Calculated properties

| Compound | Symmetry | System | experiment | Method | Remark | Result |
|---|---|---|---|---|---|---|
| Ge5Si7 | Cm | - | - | GGA-PBEsol | - | volume 21 Å³ per atom |
| perovskite KMgF3 | Pm-3m | - | - | PET-MAD-S 1.6 (machine-learned potential) | - | formation energy -3.6 eV per atom |
| NbSTe | P-6m2 | - | - | r2SCAN+rVV10 | - | calculated band gap 0.0 eV |
| monoclinic InScAl2O6 | #14 | (001) in-plane biaxial strain of +1%, no out-of-plane cell relaxation | - | DFT-LDA | - | calculated band gap 1.7 eV |
| BaCa2PAs | P4mm | - | - | GGA-PBE | - | electron effective mass 0.31 electron masses |
| cubic ScPb2PS6 | #225 | pressurized to 2 GPa | - | GGA-PBEsol | - | lattice constant a 9.277 Å; density 5.679 g/cm³; mean distance to the nearest neighbour 2.441 Å; shortest distance from Sc to its first shell of neighbours 2.437 Å; longest distance from Sc to its first shell of neighbours 2.437 Å; change in volume -2.535 % |
| monoclinic Na4Ag2Mn3O6 | #15 | - | - | r²SCAN | - | largest spin moment on one atom 4.370 μB |
| rock-salt LaAs | Fm-3m | -1.2% biaxial strain in the (001) plane | - | CHGNet 0.3.0 (machine-learned potential) | without LO-TO splitting | highest zone-center phonon 87 cm⁻¹ |
| WMoTe4 | Cm | - | - | SCAN | doubtful: it includes the strain energy of another functional's geometry | formation energy -0.1 eV per atom |
| orthorhombic HfGeTe4 | #36 | (010) in-plane biaxial strain of +1.5%, no out-of-plane cell relaxation | - | PBE+D3(BJ) | - | energy relative to the unstrained cell 3.352 meV/atom; mean in-plane stress, positive in tension 1.435 GPa |
| hexagonal BaLi2 | #191 | - | - | PET-OMat-S (machine-learned potential) | - | volume 38 Å³ per atom |
| rhombohedral TiV2Si2C5 | #160 | in the unit cell of TiMo2Si2C5 | - | GGA-PBE | - | density of states within about 0.2 eV of the Fermi level 0.485 states/eV per atom; spin polarisation near the Fermi level 12.85 %; largest spin moment on one atom 0.214 μB |
| monoclinic WMoO6 | #4 | - | - | GGA-PBEsol | doubtful | hole mass (harmonic mean over directions) 1.718 m_e |
| rhombohedral InGaS2 | #160 | - | - | MACE-MPA-0+D3(BJ) (machine-learned potential) | - | lowest optical phonon at the zone centre (negative if imaginary) 65.60 cm⁻¹ |
| tetragonal Ba2ScTaO6 | #123 | - | Ba2ScTaO6 (Fm-3m): band gap = 4.66 eV (powder, diffuse reflectance) | DFT-LDA | - | calculated band gap 1.0 eV |
| tetragonal LiAlO2 | #99 | in the unit cell of LiGaO2 | - | HSE | - | calculated band gap 2.1 eV |
| monoclinic Sc5InN6 | #12 | (001) biaxial strain, ε = -0.8% | - | GGA-PBE | - | electron effective mass 0.39 electron masses |
| cubic Cu2O | #224 | - | a = 4.27 Å (cuprite), density = 6 g/cm³ (293 to 298 K) | GGA-PBEsol | - | lattice constant a 4.225 Å; density 6.299 g/cm³; mean distance to the nearest neighbour 1.830 Å; shortest distance from Cu to its first shell of neighbours 1.830 Å; longest distance from Cu to its first shell of neighbours 1.830 Å |
| ε-Fe | - | - | - | PET-OMAD-S (machine-learned potential) | without LO-TO splitting | highest zone-center phonon 295 cm⁻¹ |
| hexagonal TaW2MoS8 | #187 | (0001) biaxial strain, ε = -0.5% | - | DFT-LDA | - | density of states within about 0.4 eV of the Fermi level 0.176 states/eV per atom |
| LiWO3 | Pm-3m | - | - | GGA-PBEsol | - | density 6.862 g/cm³; mean distance to the nearest neighbour 2.093 Å; lattice constant a 3.866 Å; mean distance from the Li site to its 12 nearest neighbours 2.734 Å |
| tetragonal ScGa2AlO6 | #123 | pressurized to 3 GPa | - | MACE-MPA-0 (machine-learned potential) | - | volume 12 Å³ per atom |
| cubic KNbO3 | #221 | - | KNbO3 (orthorhombic perovskite, Amm2): formation enthalpy = -2.769 eV/atom (powder, 298 K, oxide melt solution calorimetry with thermochemical cycle) | RPBE | - | formation energy -2.4 eV per atom |
| orthorhombic AuO2 | #69 | (001) biaxial strain, ε = +1.5% | - | rev-vdW-DF2 | - | volume 17 Å³ per atom |
| monoclinic Hf2V2WMo | #12 | - | - | GGA-PBE | - | volume 17 Å³ per atom |
| trigonal Sc2InN3 | #164 | under uniaxial strain of +2% in the [0001] direction | - | GGA-PBEsol | - | electron effective mass 0.48 electron masses |
| Ag2FBr | R-3m | - | - | PET-MAD-S 1.6 (machine-learned potential) | - | bulk modulus 52 GPa |
| NbOsO4 | Cmmm | +2% uniaxial strain along [100] | - | SCAN | - | density of states within about 0.2 eV of the Fermi level 0.426 states/eV per atom |
| monoclinic Ge2Sc2S2Te3 | #8 | - | - | GGA-PBE | - | calculated smallest direct gap 0.715 eV |
| β-cristobalite SiO2 | I-42d | +1% biaxial strain in the (001) plane, other dimensions held | unstrained SiO2 (phase not stated): band gap = 9.0 eV (indirect) | GW (G₀W₀@PBE) | - | calculated band gap 8.8 eV |
| Cs2Li3VO4 | Ibam | - | - | PBE+U | - | lattice constant a 5.151 Å; lattice constant b 10.24 Å; lattice constant c 12.03 Å |
| orthorhombic TiMo | #65 | (001) biaxial strain, ε = -0.5% | - | revPBE | - | calculated band gap 0.0 eV |